DFT results

Q: What does HSE06 hybrid DFT give for orthorhombic CuBa2O2I (Pmmn)?
A: The theoretical band gap is 3.5 eV.

Q: What does HSE (33% exact exchange) defect energies in mass action give for SnSe grown at 490 °C (anion share 1) with Na at a doping level of 10^17 cm⁻³?
A: The log10 of the holes per cm³ is 18.99 and the supersaturation is -0.470 eV.

Q: What does r2SCAN meta-GGA give for rhombohedral MnSrF6 (R-3m)?
A: The volume is 12 Å³/atom.

Q: What does HSE06 hybrid DFT give for orthorhombic mercury(II) chloride (Pnma)?
A: The theoretical band gap is 4.1 eV.
When HgCl2 (Pnma) is measured, the band gap is 4.4 eV.

Task: estimate the r²SCAN+rVV10 result for chalcopyrite CuBS2.
Answer: theoretical band gap 1.9 eV
Measurements on it find a band gap of 3.61 eV (powder, UV-Vis diffuse reflectance).

Task: estimate the r2SCAN meta-GGA result for tetragonal Ca5Si3(112) surface (I4/mcm) (another cut).
Answer: surface energy 0.8 J/m2

Task: estimate the HSE06+D3 result for orthorhombic ordered ScOI0.5Cl0.5 (Pmmn).
Answer: energy of formation -3.0 eV/atom

Task: estimate the DFT code (PBE) result for the Rh3Ni-covered rhodium (111) slab strained by +1%.
Answer: d-band centre -1.83 eV, lowest exchange energy with the second layer -0.11 eV, height of OH above the scaling line -0.03 eV and overpotential of oxygen reduction 1.45 V

Task: estimate the VASP (PBEsol with hybrid band edges) result for GaAs, doped with 10^17 cm⁻³ Be, grown at 650 °C with anion share 0.8 and 10^−1 bar of hydrogen, annealed at 550 °C (remark: in holes, at the solubility limit).
Answer: log10 of the doping limit per cm³ 19.75

Q: What does r2SCAN meta-GGA give for tetragonal AuAgZr (I4mm)?
A: The density is 11.66 g/cm³, the energy above competing phases is 36 meV/atom, the cohesive energy is 4.34 eV/atom and the states at Fermi level is 0.31 per eV per atom.

Q: What does r2SCAN meta-GGA give for tetragonal BiY3O4Br4 (P4mm)?
A: The density is 5.59 g/cm³ and the cohesive energy is 5.33 eV/atom.

Q: What does r2SCAN meta-GGA give for hexagonal lithium niobite (P6_3/mmc)?
A: The shear modulus is 111 GPa and the Young's modulus is 273 GPa.

Task: estimate the r²SCAN+rVV10 result for orthorhombic Li2SiTe3 (Cmc2_1).
Answer: energy of formation -0.6 eV/atom

Q: What does r2SCAN meta-GGA give for hexagonal PbRh3Ge2 (P6/mmm)?
A: The density is 10.42 g/cm³, the energy above competing phases is 65 meV/atom, the cohesive energy is 4.87 eV/atom and the states at Fermi level is 0.33 per eV per atom.

Q: What does r2SCAN meta-GGA give for cubic Ni20Nb3B6 (Fm-3m)?
A: The net moment is 0.0 μB/atom.

Q: What does the Hubbard-I limit (on PBEsol, with multiplets scaled to measurement) give for double perovskite SmBa2SbO6?
A: The f ion's valence in the Hubbard-I limit is 3 and the energy to bring an electron from the filled bands into the f shell, in the Hubbard-I limit is 4.5 eV.

Task: estimate the DFT (PBE) result for tetragonal ordered Ba0.5Ca1.5Sb(001) surface (P4/nmm).
Answer: surface energy 0.2 J/m2

Q: What does r2SCAN meta-GGA give for tetragonal Nd4SrS5F4 (P4/nmm)?
A: The energy of formation is -3.2 eV/atom.

Task: estimate the HSE06 hybrid DFT result for monoclinic NpLiO4 (P2_1/c).
Answer: theoretical least direct gap 3.24 eV

Q: What does DFT (PBE) give for RaRh2Si2 (I4/mmm)?
A: The energy of formation is -0.8 eV/atom.

Task: estimate the VASP (PBE, rigid bands) result for H|Si3|Cl at +1% strain with 16×10¹² electrons per cm².
Answer: Stark shift of the gap -50 meV, gate voltage 2.11 V and capacitance-equivalent thickness 1.73 nm

Task: estimate the r2SCAN meta-GGA result for hexagonal GaNi5Sb3 (P-6m2).
Answer: net moment 0.0 μB/atom

Q: What does the learned potential PET-MAD, at its own relaxed structure and not DFT's give for triclinic YLi3K2O4 (P-1)?
A: The volume in a learned potential, at its own relaxed structure is 13.47 Å³ per atom, the formation energy in a learned potential, at its own relaxed structures is -2.242 eV per atom and the energy above rivals in a learned potential, at its own relaxed structures is 45 meV per atom.

Q: What does r²SCAN+rVV10 give for tetragonal copper(I) perrhenate(211) surface (I-4) (remark: perhaps lowered by a distortion)?
A: The surface energy is 0.5 J/m2.